First-principles data

According to DFT (LDA), a 2D sheet of Sn4Se3S5 (Cm) (2 layers) (remark: doubtful) has an ionization potential (IP) of 6.33 eV.
At the r²SCAN+rVV10 level, InGaSeTe (P-6m2) shows a calculated width of the largest electronic gap close to EF of 0.640 eV and a calculated energy of the lowest unoccupied state relative to the highest occupied state of 0.640 eV.
At the PBEsol+SOC level, a (0001) thin film of ThCd3 (about 10 Å thick, with Hg for the outermost Cd) shows a DOS within ~0.2 eV of EF of 0.693 states/eV per atom.
According to DFT-PBEsol, an orthorhombic perovskite SrZrO3(001) slab (Pnma) (11.5 Å film) has an E_vac − E_CBM of 2.04 eV.
At the DFT-PBE level, a Mg2ZnO3(10-10) slab (P-3m1) (5.2 Å film) shows a calculated VBM–CBM gap of 1.30 eV.
According to MACE-MPA-0+D3(BJ) (machine-learned potential), Hf3ZrO8 (P1) has a transverse sound velocity vt of the polycrystalline aggregate of 3.377 km/s and a Debye characteristic temperature from elastic data of 501.1 K.
According to DFT-PBE, a (111) film of Mg3Sc (about 8 Å thick, with Pt for the outermost Mg) has a DOS within ~0.2 eV of EF of 0.817 states/eV per atom.
At the TPSS level, a rutile TiO2(110) slab (13.1 Å film) shows an ionization potential (IP) of 7.41 eV. In experiments on it, the ionisation energy is 8.2 eV ((110) face).
According to DFT-r2SCAN, RbNaO2 (Pmmn) has a formation energy per atom of -1.13 eV per atom.
According to r²SCAN+SOC, the (010) surface of TiMo (Cmmm) (4.7 Å film) has a γ_surf of 2.42 J/m².
According to MACE-MPA-0+D3(BJ) (machine-learned potential), a neutral Mg-on-Sn antisite (Mg_Sn) in chalcopyrite MgSnP2 (32-atom cell, from the pure elements) has a formation energy of -0.17 eV.
According to DFT-PBEsol, a neutral Ge-on-Si antisite (Ge_Si) (site 1 of 7) in GeSi7 (Pm) (32-atom cell, Ge-rich) has a formation energy of 0.07 eV.
According to WC, Zr replacing In (Zr_In) in ScInN2 (R-3m) (under +1.6% of biaxial strain in the (0001) plane ({111} on the underlying cubic axes), 1 in 7) (remark: doubtful: it includes the strain energy of another functional's geometry) has a ΔE_sub of -3.63 eV.
At the DFT-PBE level, an InGaAlP3(010) slab (Cm) (6.0 Å film) shows a γ_surf of 0.77 J/m².
According to DFT-PBEsol, Al2TaNbO8 (Cm) (remark: doubtful) has a hole eff. mass (directional harmonic avg.) of 1.228 mₑ.
At the DFT-PBE level, Co2NiSi6 (Immm) shows a V/N of 12.9 Å³ per atom.
According to DFT-PBEsol, the (001) surface of rutile VO2 (P42/mnm) (4.2 Å film) has an E_vac − EF of 4.78 eV. Measurements on VO2 (P21/c) find a work function of 4.81 eV.
At the HSE06@PBE level, a TaNO(100) slab (C2/m) (18.6 Å film) shows a calculated VBM–CBM gap of 3.64 eV. As measured, bulk TaNO (C2/m) has a band gap of 2.03 eV (powder, optical).
According to DFT-PBE, a 2D sheet of Sc2SeTe2 (remark: doubtful) has an E_vac − E_CBM of 4.80 eV.
According to PET-MAD-S 1.6 (machine-learned potential), LiMgAs (P4/nmm) has a V/N of 17.4 Å³ per atom.
At the DFT-r2SCAN level, a Ga2NP(11-20) slab (P3m1) (3.5 Å film) shows an ionization potential (IP) of 5.71 eV.
At the SevenNet-l3i5 (machine-learned potential) level, a PdAu(110) slab (P4/nmm) (8.1 Å film) shows a γ_surf of 1.08 J/m².
At the r²SCAN+rVV10 level, a SrIn2Al2(100) slab (Imm2) (7.1 Å film) shows an E_vac − EF of 4.02 eV.
At the DFT-PBE level, HfNbZr4Ti2Si8 (Pm) shows an avg. distance from Hf to its 7 NNs of 2.748 Å and an avg. distance from Nb to its 7 NNs of 2.699 Å.